DFT results

Within DFT-HSE06, Sn5MgTe6 (C2/m) is found to have a calculated direct gap E_g^dir of 0.58 eV, a calculated E_g^SOC of 0.32 eV and a calculated lowest direct bandgap including spin-orbit interaction of 0.37 eV. Nb3Mg2Bi3O14 (R-3m) was studied in DFT-r2SCAN, where its calculated direct gap E_g^dir equals 2.74 eV and its calculated E_g^SOC equals 2.19 eV. Within DFT-HSE06, Cu2SrO2 (I4_1/amd) is found to have a calculated direct gap E_g^dir of 3.19 eV and a calculated E_g^SOC of 3.15 eV. As measured, it has a band gap of 3.34 eV (polycrystal, spectroscopic ellipsometry) and a band gap of 3.3 eV. Li3IBr2 (Imm2) was studied in r2SCAN+rVV10, where its calculated direct gap E_g^dir equals 4.84 eV and its calculated E_g^SOC equals 4.67 eV.